First-principles data

Calculations on GaB$_{3}$N$_{2}$P$_{2}$ (P3m1) with LDA yield a conduction-band effective mass of 0.36 m_0.
Calculations on GaAlNAs (P3m1) with r²SCAN yield a near-Fermi-level density of states (DOS, window half-width ≈ 0.4 eV) of 0.087 states/eV per atom.
With LDA, we obtain for AuAg7InSn (Pm) (remark: doubtful: it includes the strain energy of another functional's geometry) an E$_{f}$ of 0.08 eV atom⁻¹.
Calculations on CoIrSi$_{4}$ (P4/mmm) with optB88-vdW yield an E$_{f}$ of -0.37 eV atom⁻¹.
With GGA-PBEsol, we obtain for Li3N-type trisodium nitride a V/N of 20.0 Å^3/atom. In experiments on Na3N (Pm-3m), the volume is 26.37 Å³/atom (293 K, diffraction).
Calculations on TaNb$_{2}$N$_{3}$ (Pmn2$_{1}$) (+1.6% biaxial strain in the (001) plane) with r²SCAN yield a V/N of 11.1 Å^3/atom.
Calculations on RuVCN (P3m1) with GGA-PBEsol yield a near-Fermi-level density of states (DOS, window half-width ≈ 0.2 eV) of 0.510 states/eV per atom.
With GGA-PBEsol, we obtain for Ga$_{6}$SbAs$_{5}$ (P3m1) (+4.5% biaxial strain in the (11-20) plane, other dimensions held) a calculated bandgap energy of 0.00 eV.
With LDA, we obtain for InAlO$_{3}$ (R$\bar{3}$c) (remark: doubtful: it includes the strain energy of another functional's geometry) an E$_{f}$ of -2.57 eV atom⁻¹.
With GLLB-SC, we obtain for a two-dimensional structure of Ga3TeSeS (strained +0.75% along both in-plane axes) a conduction-band effective mass of 0.22 m_0.
With GGA-PBE, we obtain for TaWMo$_{2}$P$_{4}$ (Pmm2) (+1.6% biaxial strain in the (001) plane) a calculated bandgap energy of 0.00 eV.
With WC, we obtain for Co$_{4}$MgGe (P$\bar{6}$m2) a near-Fermi-level density of states (DOS, window half-width ≈ 0.2 eV) of 1.703 states/eV per atom, a spin polarization near the Fermi level of -59.89 % and a largest local spin magnetic moment μ$_{spin}$ of 1.377 μ_B.
Calculations on SnSiO4 (Cmmm) (-2% biaxial strain in the (001) plane) with GGA-PBEsol yield a V/N of 9.7 Å^3/atom.
Calculations on Ru2CuNi (Pmmm) (-1.5% biaxial strain in the (001) plane) with GGA-PBE yield a V/N of 12.6 Å^3/atom.
Calculations on BaAl$_{2}$HfO$_{6}$ (Imm2) with RPBE yield a conduction-band effective mass of 1.66 m_0.
With LDA, we obtain for GaAl3O6 (R3) an incompressibility of 244 GPa.